[r²SCAN] WMoGe2Si2 (Amm2), neutral Si vacancy (next to 3 Ge, 3 Mo, 2 Si and 2 W), 36-atom cell: mean radial displacement of the defect's first coordination shell (positive outward) = -0.017 Å, maximum displacement of a host atom from its unrelaxed position = 0.192 Å
[LDA] TiZrHfGeO8 (I-4, tetragonal): mean atomic volume = 10.2 Å³ per atom
[GGA-PBE] pyrophanite (manganese titanate), substitutional Sb impurity at the Ti site (Sb_Ti), on 1 of 8 sublattice sites: substitution energy = 6.28 eV
[HSE] AlCr2VO6 (R3, rhombohedral) (remark: not the ground state; doubtful): calculated largest Eg near the Fermi energy = 3.246 eV
[GGA-PBEsol] HgCdSTe (R3m, rhombohedral): bulk modulus K = 48 GPa
[GGA-PBE] GaLiAsI (R3m, rhombohedral), (11-20) surface plane, 8.3 Å slab: electron affinity = 3.72 eV
[SevenNet-0 (machine-learned potential)] Li4MgZnSiGeO8 (Pm): mean atomic volume = 10.9 Å³ per atom
[HSE06@PBE] GeSiO4 (Cmmm, orthorhombic), substitutional N impurity at the O site (N_O) (next to 1 Ge and 2 Si), 12.5% N doping, +1% biaxial strain in the (001) plane ({001} in the parent tetragonal cell) (remark: doubtful): calculated largest Eg near the Fermi energy = 2.423 eV
[r²SCAN] AlY2LaO6 (R3, rhombohedral), substitutional N impurity at the O site (N_O) (next to 1 Al, 1 La and 2 Y), N doping level: 8.33%: total magnetic moment per cell = 1 Bohr magnetons, largest atomic spin magnetic moment = 0.535 Bohr magnetons
[r2SCAN+D3(BJ)] In2GaAs2Sb (Imm2), (010) surface, 12.9 Å film (remark: doubtful: it includes the strain energy of another functional's geometry): surface energy γ = 0.71 J/m2
[GGA-PBEsol] GeSi5 (C2/m, monoclinic), substitutional P impurity at the Si site (P_Si) (site 2 of 5), on 1 of 30 sublattice sites (remark: doubtful): substitution energy = 0.05 eV
[r²SCAN] PtBaSi3 (I4mm, tetragonal): lattice parameter a = 4.429 Å, length of lattice vector c = 10.05 Å; vs lab value: a = 4.409 Å (X-ray powder diffraction)
[optB86b-vdW] HfPtGe2 (Pmn21), (010) surface, 11.5 Å film: calculated band-gap energy = 0.00 eV
[GGA-PBEsol] Sn2Si2CGe3 (Pmm2, orthorhombic), substitutional Ga impurity at the Sn site (Ga_Sn) (next to 2 C), Ga doping level: 25%: density of states within about 0.4 eV of the Fermi energy = 0.179 states/eV per atom
[GGA-PBE] Zn5S2Se2Te (R3m, rhombohedral), (11-20) surface plane, 7.9 Å slab: calculated band-gap energy = 2.35 eV
[GGA-PBE] L12 FeNi3, substitutional Zn impurity at the Fe site (Zn_Fe), Zn doping level: 12.5%: lattice parameter a = 3.550 Å, average distance from the dopant site to its 12 nearest neighbors = 2.536 Å, relative change in volume per atom = 0.396 %
[rev-vdW-DF2] Sn2SeTe (C2/m, monoclinic), nanosheet, layer count 2: hole conductivity effective mass (directional harmonic mean) = 0.088 mₑ
[PET-OMat-S (machine-learned potential)] CaBaSb4 (Pm, monoclinic), neutral Sb vacancy (V_Sb) (site 3 of 4), 24-atom supercell, elemental reference states: E_form = 0.67 eV
[SevenNet-0 (machine-learned potential)] K2SbNbO6 (Pm, monoclinic), neutral O vacancy (V_O) (site 5 of 5), 30-atom supercell, elemental reference states: E_form = 2.61 eV
[GGA-PBE] Ti, (0001) film, about 9 Å thick, with Ag for the outermost Ti: work function Φ = 3.83 eV
[GGA-PBEsol] ZnMgSi2O6 (R3, rhombohedral): mean atomic volume = 8.9 Å³ per atom
[r²SCAN] α-thallium, (0001) surface plane, 13.9 Å slab: work function Φ = 3.50 eV; vs lab value: Tl (P63/mmc): work function = 3.95 eV
[PET-OMAD-S (machine-learned potential)] Pt2GeSi (Pmn21, orthorhombic), (100) surface plane, 5.4 Å slab: surface energy γ = 1.51 J/m2
[HSE06@PBE] WSSe (P-3m1, trigonal), nanosheet, layer count 4: electron affinity = 3.32 eV
[r2SCAN+D3(BJ)] beta-lithium aluminide, (110) surface plane, 15.7 Å slab: surface energy γ = 0.99 J/m2
[GGA-PBE] monoclinic hafnium oxide: lattice parameter a = 5.161 Å, unit cell dimension b = 5.212 Å, length of lattice vector c = 5.353 Å; vs lab value: a = 5.116, b = 5.172, c = 5.295 Å (on the paper's own axes)
[MACE-MPA-0+D3(BJ) (machine-learned potential)] Ti2HfSnO8 (P3m1, trigonal): mean atomic volume = 27.4 Å³ per atom
[r²SCAN] NiSi3P4 (I-42m, tetragonal), neutral Ni antisite on the Si site (Ni_Si) (site 2 of 2), 32-atom supercell, elemental reference states: E_form = 0.02 eV
[LDA] zinc-blende SiGe (F-43m, cubic), (110) surface plane, film thickness: 6.0 Å, termination: H: VBM depth below vacuum = 4.52 eV
[r²SCAN] Al4As3Sb (Cm, monoclinic), (010) surface plane, 4.1 Å slab: electron affinity = 3.63 eV
[rev-vdW-DF2] BSb (Fmm2), sheet, 2 layers (remark: doubtful: the cell's symmetry or starting geometry may have kept it from a lower structure): cleaving energy = 0.28 J/m2
[HSEsol] 2H-tin disulfide (P-3m1, trigonal): calculated Eg (direct) = 2.605 eV; vs lab value: smallest direct gap = 2.88 eV (CdI2 type, single crystal, forbidden direct transitions, optical absorption)